Computed values

compound, space group, experimental value, functional, result
barium chloride fluoride, F4̄3m, "BaClF (phase not stated): density = 4.51 g/cm³ (291 K, tetragonal)", r2SCAN0, calculated minimum direct band gap 8.70 eV; theoretical density 3.93 g/cc; energy above the lowest-energy combination of other phases 270 meV per atom
CsNF₆, R3̄m, -, HSE06, calculated minimum direct band gap 4.68 eV
LaBS3, Pna21, "band gap = 2.9 eV (powder, diffuse reflectance)", HSE06, calculated minimum direct band gap 3.49 eV; theoretical density 3.86 g/cc; energy above the lowest-energy combination of other phases -35 meV per atom
Ba₂AgH₅, P4/mmm, -, HSE06, calculated minimum direct band gap 0.80 eV; theoretical density 4.80 g/cc
LiVI₃, R3c, -, HSE06, calculated minimum direct band gap 3.17 eV
cubic BaZrO3, Pm-3m, "smallest direct gap = 4.86 eV (cubic perovskite, UV-visible transmittance), density = 6.26 g/cm³ (pycnometry)", PBE0, calculated minimum direct band gap 5.73 eV; theoretical density 6.23 g/cc; energy above the lowest-energy combination of other phases -49 meV per atom
YBiUO₆, P3m1, -, HSE06, calculated minimum direct band gap 3.00 eV
sodium ferrite, Fd3̄m, -, r2SCAN, calculated minimum direct band gap 1.50 eV